In experiments on BeO (P42/mnm), the density is 2.69 g/cm³ (beta, tetragonal). In experiments on BeO (P63mc), the cohesive energy is 269 kcal/mol (298 K). According to r2SCAN, beta-BeO has a ρ of 2.92 g cm⁻³, an energy relative to the most stable decomposition products of 15 meV atom⁻¹ and a cohesion energy of 6.28 eV/atom.
According to r2SCAN+U, CoSnF8 in P-1 has a theoretical band gap Eg of 1.1 eV.
At the r2SCAN+rVV10 level, NaBeF3 in P212121 shows an enthalpy of formation of -3.3 eV/atom.
At the PBEsol+DMFT at 600 K, paramagnetic level, Na2FePo2 in Ibam, no. 72 (double counting: following, kelvin: 600) shows a paramagnetic DFT+DMFT gap of 0.0 eV, a largest screened local moment along one axis from paramagnetic DMFT of 3.8 μB and a largest DMFT instantaneous local moment m_inst along the spin quantisation axis of 3.83 μB.
According to r2SCAN+rVV10, PtRhTe3 in R-3m, no. 166 has a net spin moment of 0.0 Bohr magnetons per atom.
At the HSEsol level, KLiGeF6 in P31c, no. 159 shows a volume per atom of 15 A^3/atom.
Experimentally, LuIrGe (Pnma) has a volume of 17.65 Å³/atom (diffraction). According to PBEsol, LuIrGe in Pnma, no. 62 has a volume per atom of 17 A^3/atom.
According to r2SCAN, NaLiOs2O6 in R32, no. 155 has a ρ of 7.35 g cm⁻³, an energy relative to the most stable decomposition products of 59 meV atom⁻¹ and a cohesion energy of 5.02 eV/atom.
Experimentally, PbO (phase not stated) has a density of 9.6 g/cm³ and a cohesive energy of 661.5 kJ/mol, or 3.428 eV per atom (standard enthalpy of atomisation at 298 K). According to r2SCAN+rVV10, PbO in P-421m has a ρ of 9.91 g cm⁻³, an energy relative to the most stable decomposition products of 31 meV atom⁻¹ and a cohesion energy of 4.22 eV/atom.
According to r2SCAN+U, YNiMn2O6 in Immm, no. 71 has a net spin moment of 0.6 Bohr magnetons per atom.
According to r2SCAN, Mn4Co4N in I4/mmm, no. 139 has a volume per atom of 11 A^3/atom.
According to r2SCAN+rVV10, RbRh2As2 in I4/mmm, no. 139 has a volume per atom of 22 A^3/atom.
According to r2SCAN, Ba5IrGeBi in Fmmm, no. 69 has a volume per atom of 38 A^3/atom.
According to r2SCAN+rVV10, CsVOF3 in P4bm, no. 100 has a net spin moment of 0.0 Bohr magnetons per atom.
According to r2SCAN, LaCrN2 in P4/nmm has an enthalpy of formation of -1.1 eV/atom.
According to r2SCAN, SrIn2P2 in R-3m has a ρ of 4.76 g cm⁻³, an energy relative to the most stable decomposition products of -70 meV atom⁻¹ and a cohesion energy of 3.46 eV/atom.